Computed values

L12 TiPt3 [No. 221], +2% [111] uniaxial strain by hybrid DFT (HSE06) → average volume per atom 15.1 Å³/atom [expt.: unstrained TiPt3 (Pm-3m): volume = 14.80 Å³/atom (diffraction)]
Cd5STe4 [No. 160], +1.6% [1-100] uniaxial strain, lateral dimensions fixed by CHGNet 0.3.0 (machine-learned potential) (remark: without LO-TO splitting) → highest optical phonon frequency at Γ 195 1/cm